{"formula": "zircon-type ScPO4", "sg": "I41/amd", "case": "+1.5% uniaxial strain along [110], other dimensions held", "xc": "HSE06 hybrid DFT", "calculated Eg^dir [eV]": 7.027}
{"formula": "Sr2RuTaO6", "sg": "P4/mmm", "case": "biaxially strained by +1.6% in the (001) plane", "xc": "HSE03", "net magnetization [μ_B/atom]": 0.1}
{"formula": "In4PAsSb2", "sg": "R3m", "xc": "DFT (PBEsol)", "remark": "without LO-TO splitting", "maximum zone-center phonon frequency (no LO-TO splitting) [1/cm]": 294}
{"formula": "Mo4Se3", "sg": "R-3m", "xc": "DFT-LDA", "mean atomic volume [Å³ per atom]": 17}
{"formula": "Mg2SnSiN4", "sg": "I-4", "case": "+2% biaxial strain in the (001) plane", "xc": "PET-OMAD-S+D3(BJ) (machine-learned potential)", "mean atomic volume [Å³ per atom]": 12}
{"formula": "VSe2 (vanadium(IV) selenide)", "case": "2D slab, biaxial in-plane strain ε = +0.8%", "xc": "DFT (PBE)", "remark": "not the ground state; doubtful", "net magnetization [μ_B/atom]": 0.2}
{"formula": "γ′-tetrairon mononitride", "sg": "Pm-3m", "case": "ferromagnetic (111) sheets with alternating magnetization", "xc": "DFT (PBEsol)", "remark": "doubtful: it includes the strain energy of another functional's geometry", "energy difference E − E(FM start) [meV per Fe atom]": 134.5}
{"formula": "SnGe", "sg": "P2/c", "xc": "DFT-LDA", "a-axis lattice constant [Å]": 2.985, "lattice parameter b [Å]": 7.718, "unit-cell parameter c [Å]": 4.075, "calculated density [g/cc]": 7.234, "mean nearest-neighbour (NN) spacing [Å]": 2.713, "conventional-cell β [°]": 110.7}
{"formula": "VWN2", "sg": "P4/mmm", "xc": "DFT (PBEsol)", "average DOS within approximately ±0.2 eV of the Fermi level [states/eV per atom]": 0.729, "mean carrier speed at the Fermi energy [10⁵ m/s]": 4.392, "spin polarization P close to the Fermi level [%]": 19.67, "maximum local spin moment [μ_B]": 1.144}
{"formula": "BaPb3Al2Ta2O12", "sg": "I4mm", "xc": "DFT (PBEsol)", "shear modulus (VRH average) [GPa]": 110.1, "Hill-averaged Young's modulus [GPa]": 275.4, "elastic stiffness c11 [GPa]": 345.8, "elastic stiffness c12 [GPa]": 116.1, "elastic stiffness c13 [GPa]": 114.6}
{"formula": "hexagonal InGaO3", "case": "uniaxial ε_[0001] = +3%, ε⊥ = 0", "xc": "r²SCAN+rVV10", "me* [m0]": 0.20}
{"formula": "SbGa2P2As", "sg": "Imm2", "xc": "DFT (PBE)", "a-axis lattice constant [Å]": 3.919, "lattice parameter b [Å]": 14.11, "unit-cell parameter c [Å]": 5.169, "calculated density [g/cc]": 4.626, "mean nearest-neighbour (NN) spacing [Å]": 2.471, "minimum first-shell distance around P [Å]": 2.361}
{"formula": "SiGe", "sg": "R3m", "case": "biaxially strained by -1% in the (11-20) plane", "xc": "GFN1-xTB (tight binding)", "mean atomic volume [Å³ per atom]": 23}
{"formula": "TaMnB4", "sg": "R3m", "case": "biaxially strained by -1% in the (0001) plane", "xc": "DFT (PBE)", "net magnetization [μ_B/atom]": 0.2}
{"formula": "B11 TiAg", "sg": "P4/nmm", "case": "+1.5% biaxial strain in the (001) plane", "xc": "DFT (PBEsol)", "remark": "doubtful", "mean carrier speed at the Fermi energy [10⁵ m/s]": 2.840}
{"formula": "W3Ag", "sg": "Cmmm", "case": "under 4.5 GPa pressure", "xc": "revPBE", "average DOS within approximately ±0.2 eV of the Fermi level [states/eV per atom]": 0.593, "mean carrier speed at the Fermi energy [10⁵ m/s]": 5.525}
{"formula": "HfGeO4 (hafnium germanate)", "sg": "P-4m2", "case": "in the HfZrO4 lattice", "xc": "B3LYP", "calculated bandgap [eV]": 1.7}
{"formula": "MgZn4S5", "sg": "I-4m2", "xc": "DFT (PBE)", "me* [m0]": 0.19}
{"formula": "HfZrN", "sg": "Cmmm", "case": "uniaxially strained by -2% along [010]", "xc": "vdW-DF-cx", "calculated bandgap [eV]": 0.0}
{"formula": "Si3CO8", "sg": "C2", "xc": "DFT (PBEsol)", "calculated bandgap [eV]": 5.8}
{"formula": "wurtzite cuprous hydride", "xc": "r2SCAN meta-GGA", "calculated bandgap [eV]": 0.8}
{"formula": "ceria (ceric oxide)", "sg": "Fm-3m", "case": "uniaxially strained by +3% along [111]", "xc": "PET-OMat-S (machine-learned potential)", "mean atomic volume [Å³ per atom]": 14, "experimental value": "unstrained CeO2 (Fm-3m): volume 13.20 Å³/atom (diffraction)"}
{"formula": "GeSnS4", "sg": "I-4", "xc": "r2SCAN meta-GGA", "mean atomic volume [Å³ per atom]": 26}
{"formula": "PtAu", "sg": "Pm-3m", "xc": "revPBE", "average DOS within approximately ±0.2 eV of the Fermi level [states/eV per atom]": 0.710, "mean carrier speed at the Fermi energy [10⁵ m/s]": 4.839}
{"formula": "Ta2WReS8", "sg": "Pmm2", "case": "biaxially strained by +1% in the (010) plane", "xc": "DFT-LDA", "average DOS within approximately ±0.4 eV of the Fermi level [states/eV per atom]": 0.216}
{"formula": "TiHfCN", "sg": "P4/mmm", "xc": "DFT-LDA", "average DOS within approximately ±0.2 eV of the Fermi level [states/eV per atom]": 0.276, "mean carrier speed at the Fermi energy [10⁵ m/s]": 6.963}
{"formula": "Cu2SnHfO4", "sg": "Cm", "xc": "DFT-LDA", "average DOS within approximately ±0.2 eV of the Fermi level [states/eV per atom]": 0.208}
{"formula": "SnSe2 (stannic selenide)", "case": "2D slab, biaxial in-plane strain ε = -1.5%", "xc": "MACE-MPA-0 (machine-learned potential)", "lowest q = 0 optical phonon frequency ν_opt (minus sign if imaginary) [1/cm]": 112.6}
{"formula": "D0a MoNi3", "xc": "DFT (PBEsol)", "average DOS within approximately ±0.2 eV of the Fermi level [states/eV per atom]": 0.780}
{"formula": "Ba2ZrTiO6", "sg": "Fm-3m", "case": "uniaxially strained by -1% along [110]", "xc": "AM05", "me* [m0]": 0.56}
{"formula": "YScAl2N4", "sg": "Cmmm", "case": "under 12 GPa pressure", "xc": "PET-MAD-S 1.6 (machine-learned potential)", "mean atomic volume [Å³ per atom]": 10}
{"formula": "Zn3Sb2", "sg": "Pn-3m", "xc": "DFT (PBE)", "remark": "doubtful", "average DOS within approximately ±0.2 eV of the Fermi level [states/eV per atom]": 0.254}